At the PBEsol level, the (11-20) surface plane of ordered In<sub>0.5</sub>Al<sub>0.5</sub>As<sub>0.5</sub>Sb<sub>0.5</sub> in P3m1, no. 156 (4.3 Å slab) shows a calculated band gap of 1.55 eV.
According to HSE06, a sheet of LiCuBr2 in P-4m2 (2 layers) has a calculated band gap of 3.85 eV.
At the PBE0@PBE level, the (100) surface plane of β-NaFeO2-type MgSiN<sub>2</sub> (8.0 Å slab) shows a calculated band gap of 4.12 eV. Experiment gives bulk MgSiN2 (wurtzite-type superstructure, orthorhombic, Pna21) a band gap of 5.6 eV (powder, X-ray absorption and emission spectroscopy).
At the r2SCAN level, a two-dimensional structure of C in Fmmm, no. 69 (4-layer slab) shows a calculated band gap of 0.00 eV. Experimentally, C (graphene, P6/mmm) has a band gap of 0.26 eV (film, epitaxial monolayer on SiC, substrate-induced gap).
At the GLLB-SC level, a (11-20) slab of ordered Cd<sub>0.5</sub>Zn<sub>0.5</sub>Te (~9 Å thick ({110} of the parent cubic lattice), outermost Te replaced by Se) shows a calculated band gap of 2.53 eV.
At the PBE+D3(BJ) level, a two-dimensional structure of Sb<sub>2</sub>Te<sub>3</sub> in Pnma, no. 62 (layer number N = 1) shows a calculated band gap of 0.78 eV. Experiment gives bulk Sb2Te3 (tetradymite, R-3m) a band gap of 0.3 eV (298 K).
At the HSE06 level, a two-dimensional structure of PtSnS<sub>4</sub> in C2/m, no. 12 (2-layer slab) shows a calculated band gap of 1.89 eV.
According to B3LYP, ordered PbZr<sub>0.5</sub>Hf<sub>0.5</sub>O<sub>3</sub> in Pmm2, no. 25 has a calculated band gap of 3.72 eV.